Computed values

RbCdSb (P4/nmm) (+1.2% biaxial strain in the (001) plane) was studied in r2SCAN, where its volume equals 35.0 Å³/atom. Pd3NiGeSi3 (Pm) was studied in SevenNet-l3i5 (machine-learned potential), where its volume equals 14.7 Å³/atom. PbCdPt (Imma) was studied in LDA, where its volume equals 20.7 Å³/atom. Hf₃GeO₈ (Cmmm) was studied in MACE-MPA-0+D3(BJ) (machine-learned potential), where its volume equals 11.8 Å³/atom. In experiments on ZnAu (Pm-3m), the volume is 16.23 Å³/atom (diffraction). CsCl-type ZnAu was studied in PBE, where its volume equals 16.2 Å³/atom. Within r²SCAN+rVV10, InGa3Se3S (P3m1) (+0.5% uniaxial strain along [0001]) is found to have a volume of 25.1 Å³/atom. Within PBE+D3(BJ), Sn₂VS₂Se₄ (Cm) ((001)-plane biaxial strain: +2.25%) is found to have a volume of 22.8 Å³/atom. Within r²SCAN+rVV10, AlRu₂Mo (Fm3̄m) (under 9 GPa pressure) is found to have a volume of 13.6 Å³/atom.